| Crystal | Space group | experimental value | Theory | Remark | Result |
|---|---|---|---|---|---|
| KZrSnF7 | Pnma | - | PBE0 | - | calculated least direct gap 6.71 eV; calculated band gap with spin-orbit coupling 6.45 eV; density 3.65 g/cm³; energy above competing phases 25 meV/atom |
| antifluorite Mg$_{2}$Ge | - | smallest direct gap = 1.64 eV | HSE06 | - | calculated least direct gap 1.80 eV |
| Sn$_{2}$Cs$_{2}$O$_{3}$ | Pnma | - | HSE06 | - | calculated least direct gap 3.45 eV |
| Sn$_{3}$Mg$_{2}$O$_{8}$ | P6$_{3}$mc | - | HSE06 | - | calculated least direct gap 4.03 eV; calculated band gap with spin-orbit coupling 4.03 eV; density 5.62 g/cm³; energy above competing phases 64 meV/atom |
| 4H-ZnS | P63mc | band gap = 3.85 eV (4H) | HSE06 | - | calculated least direct gap 3.41 eV |
| InMg$_{2}$CuS$_{4}$ | I$\bar{4}$2m | - | r2SCAN | - | calculated least direct gap 1.53 eV |
| V$_{3}$NbO$_{8}$ | Cm | - | HSE06 | - | calculated least direct gap 2.42 eV; calculated band gap with spin-orbit coupling 2.36 eV; density 4.28 g/cm³; energy above competing phases 22 meV/atom |
| BaZr6O13 | P-1 | - | r²SCANh | - | calculated least direct gap 5.39 eV; calculated band gap with spin-orbit coupling 5.33 eV; density 5.33 g/cm³; energy above competing phases 92 meV/atom |
| cinnabar-type HgSe | - | HgSe (F-43m): band gap = 0.0 eV (zero-gap material) | r²SCAN+rVV10 | - | calculated least direct gap 1.08 eV |
| Cs2Re2S5 | R-3c | - | HSE06 | - | calculated least direct gap 1.79 eV |
| Sn$_{2}$Mg$_{2}$AsP$_{3}$ | C2 | - | HSE06 | - | calculated least direct gap 1.92 eV |
| AlNa$_{3}$P$_{2}$ | Ibam | density = 1.94 g/cm³ (orthorhombic, calculated from X-ray cell) | HSE06 | - | calculated least direct gap 2.32 eV; density 1.95 g/cm³; energy above competing phases -67 meV/atom |
| PbBi2S4 | Pnma | - | HSE06 | - | calculated least direct gap 1.75 eV |
| BiAsTeSe$_{2}$ | R3m | - | HSE06+D3 | - | calculated least direct gap 0.38 eV; density 7.36 g/cm³; energy above competing phases 6 meV/atom |
| chalcopyrite CdGeP$_{2}$ | - | band gap = 1.8 eV, band gap = 1.8 eV (0 K), density = 4.48 g/cm³ (chalcopyrite) | HSE06+D3 | - | calculated least direct gap 1.95 eV; calculated band gap with spin-orbit coupling 1.94 eV; density 4.74 g/cm³; energy above competing phases -30 meV/atom |
| ScDyS$_{3}$ | Pnma | - | HSE06 | 4f levels left out | calculated least direct gap 2.94 eV |
| MnCaTe$_{2}$ | P$\bar{4}$m2 | - | HSE06 | - | calculated least direct gap 3.23 eV |
| Ba3Ir2O9 | R-3c | - | r2SCAN | - | calculated least direct gap 1.14 eV |
| SeF6 | R-3 | - | HSE06 | - | calculated least direct gap 7.19 eV |
| Zn$_{2}$AgBO$_{4}$ | I$\bar{4}$2m | - | r²SCANh | - | calculated least direct gap 2.78 eV; density 6.31 g/cm³; energy above competing phases 43 meV/atom |
| TiBa$_{3}$O$_{5}$ | I4/mcm | - | HSE06 | - | calculated least direct gap 4.17 eV |
| HgZn4S5 | R3m | - | HSE06 | - | calculated least direct gap 1.96 eV |
| ilmenite-type NaNbO3 | R-3 | NaNbO3 (Pbcm): smallest direct gap = 4.45 eV (295 K, spectroscopic ellipsometry) | HSE06 | - | calculated least direct gap 5.66 eV |
| ScY$_{2}$N$_{3}$ | P$\bar{3}$m1 | - | HSE06 | - | calculated least direct gap 1.64 eV |